Computed values

Compound	Symmetry	Case	Functional	Remark	Volume per atom [Å3/atom]	observed
δ-HfN	-	-1.2% uniaxial strain parallel to [111]	DFT (PBEsol)	-	11.4	unstrained HfN (Fm-3m): volume 11.53 Å³/atom (diffraction)
Ti	Pm-3n	-	MACE-MPA-0 (machine-learned potential)	-	17.3	Ti (P63/mmc): volume 17.66 Å³/atom (diffraction)
Pd6FeMg	P4/mmm, no. 123	-2% isotropic strain within the (001) plane	PET-OMat-S (machine-learned potential)	-	14.9	-
MgCdSTe	I-4m2, no. 119	pressurized to 4 GPa	DFT (PBEsol)	-	21.4	-
BaSiP2O8	C2/m	-	DFT (r2SCAN)	-	12.5	-
HgPb3S3Se	R3m, no. 160	-	DFT (r2SCAN)	-	25.8	-
GaIn3BSb5	R3m, no. 160	-3% uniaxial strain parallel to [0001]	DFT (PBEsol)	-	29.6	-
In2Pt2Mg3	R-3m, no. 166	-	optPBE-vdW	-	19.8	-
In5Au6	C2/m, no. 12	-	MACE-MPA-0 (machine-learned potential)	-	22.0	-
cinnabar-type HgSe	P3221	-	r²SCAN+D3(BJ)	-	26.4	HgSe (F-43m): volume 28.15 Å³/atom (diffraction)
BiCu3Te4	P-43m, no. 215	-	r²SCAN-L	-	29.1	-
CdZnRbBO3Cl2	R3, no. 146	pressurized to 0.5 GPa	DFT (r2SCAN)	-	23.0	-
Ru2W3	R-3m, no. 166	-	MACE-MPA-0 (machine-learned potential)	-	15.5	-
HgNaS	C2/m, no. 12	-	WC	-	25.2	-
Mg6SnSiO2	P4/mmm	-	DFT (PBEsol)	-	15.5	-
HgAt	Fm-3m, no. 225	-	hybrid DFT (HSE06)	-	36.1	-
NpCo2	R-3m	-	PET-OMat-S (machine-learned potential)	doubtful	13.7	NpCo2 (Fd-3m): volume 14.56 Å³/atom (diffraction)
Mo4RhPt	F-43m	-	TM	-	15.6	-
Sn2CdS3	Cmmm, no. 65	-	rev-vdW-DF2	-	23.1	-
Sn2InAl2PtSr3	Amm2, no. 38	-	DFT (PBEsol)	-	25.2	-
CoSmSi	P4/nmm, no. 129	pressurized to 6 GPa	DFT (PBEsol)	-	16.4	-
RaO	P6_3mc, no. 186	-	DFT (PBEsol)	-	27.6	-
InGaAlSb3	Pm	-	SevenNet-0 (machine-learned potential)	-	27.8	-
LaAgAuGa2	P4/nmm	-	SevenNet-0 (machine-learned potential)	-	21.7	-
Ta3TiO8	I-42m	-	HISS	-	10.3	-
Co4SrBaP8	P4/mmm, no. 123	pressurized to 3 GPa	DFT (PBEsol)	-	16.1	-
Cd3InTa2Pd18	I4mm	-	DFT (r2SCAN)	-	15.7	-
AlPt2Hf	Fm-3m, no. 225	-	BEEF-vdW	-	17.0	-
C16H10CdN4O2	P-1, no. 2	-	rVV10	-	10.1	-
GaIn5P5As	P3m1, no. 156	-	DFT (PBEsol)	-	25.0	-
C6H14O5	C2, no. 5	pressurized to 4.5 GPa	HSE06+D3(BJ)	-	6.5	C6H14O5 (C2) at ambient pressure: volume 7.92 Å³/atom (296 K, diffraction)
Cu3AsSeS3	Ama2	-	DFT (r2SCAN)	-	18.9	-